Computed values

Calculations on PZO (space group R-3) with DFT-PBEsol yield a calculated band gap of 2.84 eV.
Calculations on gallium(III) telluride (space group I41md) (at the lattice parameters of Al2Te3) with hybrid DFT (HSE06) yield a calculated band gap of 1.62 eV. Experimentally, unstrained Ga2Te3 (sphalerite type, F-43m) has a band gap of 1.1 eV.
Calculations on HfPt2P2 (space group P-3m1) with r²SCAN+rVV10 yield a calculated band gap of 0.00 eV.
With B1WC, we obtain for AlRbSe2O8 (space group P-3m1) (under 12 GPa) a calculated band gap of 5.24 eV.
With DFT (r2SCAN), we obtain for LiGaC (space group P63/mmc) a calculated band gap of 1.30 eV.
With HISS, we obtain for Pd5Ag intermetallic (space group C2/m) (biaxially strained by -2% in the (001) plane) a calculated band gap of 0.00 eV.
Calculations on manganese nickel aluminum boride (Mn2NiAl2B2) (space group Cmmm) with PBEsol+DMFT yield a calculated band gap of 0.00 eV.
With hybrid DFT (HSE06), we obtain for rubidium magnesium sodium telluride (RbMgNaTe2) (space group I-4m2) a calculated band gap of 2.57 eV.
Calculations on LiTaRhTl intermetallic (space group F-43m) with hybrid DFT (HSE06) yield a calculated band gap of 1.61 eV.
With HSE12, we obtain for Co2Sn3Pb intermetallic (space group Fmm2) a calculated band gap of 0.00 eV.
Calculations on C10H10Fe (space group P21/c) (under 1 GPa) with evGW0@r²SCAN yield a calculated band gap of 5.19 eV.
With r²SCAN+rVV10, we obtain for gamma-CuBr (space group F-43m) a calculated band gap of 0.87 eV. In the lab, it shows a band gap of 3.07 eV.